Simulation summary

PtMo₂Nb (space group P4₂/mmc) by r2SCAN+SOC (remark: doubtful: it includes the strain energy of another functional's geometry) => E_form -0.2 eV atom⁻¹
fluorite-type strontium chloride by PET-OMat-S (machine-learned potential) => V/N 29 Å³ per atom [measured: volume 28.23 Å³/atom (diffraction)]
calcium acetylide-I, at 10 GPa by RPBE => V/N 15 Å³ per atom [measured: CaC2 (P-1) at ambient pressure: volume 16.32 Å³/atom (diffraction)]
AlCu (space group Pmmn) by WC (remark: doubtful: it includes the strain energy of another functional's geometry) => E_form -0.2 eV atom⁻¹ [measured: AlCu (η2, C2/m): formation enthalpy -39.9 kJ/mol]
wurtzite boron phosphide, +3% uniaxial strain parallel to [0001] by GGA-PBEsol => V/N 12 Å³ per atom [measured: unstrained BP (F-43m): volume 11.68 Å³/atom (diffraction)]
half-Heusler SnPdHf by B3PW91 => calculated minimum direct band gap 2.228 eV
InY₂N₃ (space group P3̄m1) by SCAN => calculated minimum direct band gap 2.383 eV
HfZrC (space group R3m) by SevenNet-l3i5 (machine-learned potential) (remark: without LO-TO splitting) => top zone-centre optical mode 531 1/cm
diamond (carbon), -1% equibiaxial strain in (001) by GGA-PBEsol => strain energy 4.341 meV per atom, mean in-plane stress (negative in compression) -12.17 GPa
SnCuAuIn (space group P3m1) by GGA-PBEsol => D(E) averaged from about 0.2 eV below to about 0.2 eV above E_F 0.327 states/eV per atom, avg. Fermi velocity v_F 10.66 10⁵ m/s, ħω_p (directional average) 7.318 eV, in-plane Drude plasma frequency 7.772 eV, bare c-axis plasma frequency ω_p,c 6.313 eV, bulk resistivity × MFP, directional mean 10.55 10⁻¹⁶ Ω m²
zinc-blende ZnSe by GW (G₀W₀@PBE) => calculated minimum direct band gap 2.385 eV [measured: band gap 2.7 eV (p-type)]
magnesium phosphide (Mg₃P₂) (space group P3̄m1) by GGA-PBEsol => electron effective mass 0.33 mₑ